First-principles data

We ran MACE-MPA-0 (machine-learned potential) on delafossite CuInO2 (R-3m) (+0.75% uniaxial strain along [11-20]) (remark: without LO-TO splitting) and found that its top zone-centre optical mode is 580 cm⁻¹. As measured, unstrained CuInO2 (3-layer polytype, R-3m) has a highest zone-centre phonon of 678 cm⁻¹ (powder, Raman). We ran r2SCAN+D4 on rhombohedral Cs₃K₂LiSb₂ (R3̄m, rhombohedral) (remark: without LO-TO splitting) and found that its top zone-centre optical mode is 461 cm⁻¹. We ran PET-OMat-S (machine-learned potential) on rhombohedral Ge₃S₂Se₂Sn (R3m, rhombohedral) (-1.5% biaxial strain in (0001), no Poisson relaxation) and found that its frequency of the lowest Γ-point optical mode (negative values denote imaginary frequencies) is 44.55 cm⁻¹. We ran r²SCAN on K2Se (Pnma) and found that its static dielectric constant ε0 is 8. We ran B1WC on elpasolite cesium sodium iron chloride and found that its theoretical bandgap is 2.7 eV. As measured, Cs2NaFeCl6 (Fm-3m) has an optical gap of 2.1 eV (roughly, at room temperature, by optical absorption and photoluminescence, on a single crystal). When rhombohedral AsBi₄Ga₄In (R3m, rhombohedral) is calculated with PET-OMat-S (machine-learned potential), the C44 is 15.84 GPa, the VRH Poisson's ratio is 0.288, the longitudinal wave velocity of the polycrystalline aggregate is 2.982 km/s, the shear sound speed (polycrystalline) is 1.627 km/s and the Debye temperature derived from elastic moduli is 168.3 K. We ran SevenNet-l3i5 (machine-learned potential) on orthorhombic AlCuNi (Amm2, orthorhombic) (with the lattice vectors of NiCuGa) and found that its frequency of the lowest Γ-point optical mode (negative values denote imaginary frequencies) is 58.37 cm⁻¹. When rhombohedral Mg₃S₈Si₂Zn (R3̄m, rhombohedral) is calculated with GGA-PBEsol (remark: doubtful), the static dielectric constant ε0 is 17. When orthorhombic vanadium monohydride (VH) (Cccm, orthorhombic) is calculated with r²SCAN, the electronic DOS in a window of about ±0.2 eV centered on the Fermi energy is 0.298 states/eV per atom, the avg. Fermi velocity vF is 4.524 10⁵ m/s, the Hill shear modulus is 71.02 GPa, the E_VRH is 189.9 GPa, the VRH Poisson's ratio is 0.337 and the longitudinal wave velocity of the polycrystalline aggregate is 7.266 km/s. We ran GGA-PBEsol on Sb2Ge2O7 (C2/m) (at 12 GPa) (remark: doubtful) and found that its average high-frequency dielectric constant is 5.853 and its mean long-wavelength refractive index is 2.419. We ran HSE on trigonal Mg₂NiO₃ (P3̄m1, trigonal) and found that its theoretical bandgap is 5.1 eV. When trigonal HfNTa (P3m1, trigonal) is calculated with HSE, the electronic DOS in a window of about ±0.2 eV centered on the Fermi energy is 0.190 states/eV per atom and the avg. Fermi velocity vF is 5.606 10⁵ m/s.